DFT results

| Crystal | Space group | Functional | Result | measured |
|---|---|---|---|---|
| Ca4Cd2In2Te | I4/mmm | PBE | net magnetic moment 0.00 μB per atom | - |
| ScAuSi | P-6m2 | r²SCAN+rVV10 | net magnetic moment 0.00 μB per atom | - |
| KPb | R-3m | r²SCAN+rVV10 | density 5.35 g/cm³; energy above competing phases 221 meV/atom; cohesive energy 2.14 eV/atom; states at Fermi level 0.09 per eV per atom | - |
| UO3 | P-1 | HSE06 | calculated band gap 3.67 eV | UO3 (Pm-3m): band gap = 2.17 eV (experimental value quoted from Idriss) |
| rhombohedral LaCoO3 | - | DD-r²SCANH with spin-orbit coupling | calculated band gap 1.91 eV | band gap = 0.5 eV (perovskite, low-spin state, t2g to eg gap) |
| LiPdH2 | P4/mmm | r²SCAN | energy above competing phases 9 meV/atom; states at Fermi level 0.11 per eV per atom | - |
| Cr3AlSi5 | C2 | r²SCAN | formation energy -0.23 eV per atom | - |
| SrSiH | Cmcm | r²SCAN+rVV10 | volume 19.7 Å³ per atom | - |
| Th2Al2C3 | C2/m | PBEsol | lowest plasma frequency of any direction 1.77 eV; highest plasma frequency of any direction 2.59 eV; root-mean-square Fermi velocity 3.37 10⁵ m/s; resistivity times mean free path 39.5 10⁻¹⁶ Ω m²; resistivity times mean free path, along the best axis 28.1 10⁻¹⁶ Ω m²; resistivity times mean free path, along the worst axis 61.7 10⁻¹⁶ Ω m² | - |
| Ir3Pt2B | R3m | r²SCAN | net magnetic moment 0.00 μB per atom | - |
| BiNbO4 | C2/c | r²SCAN | net magnetic moment 0.00 μB per atom | - |
| NaNiGe2 | Cmcm | a learned potential, on a structure that the potential relaxed and DFT didn't | volume by a learned potential, on a structure that it relaxed and DFT didn't 17.91 Å³ per atom; formation energy by a learned potential, on a structure that it relaxed and DFT didn't -0.111 eV per atom; energy above rivals by a learned potential, on a structure that it relaxed and DFT didn't 132 meV per atom | - |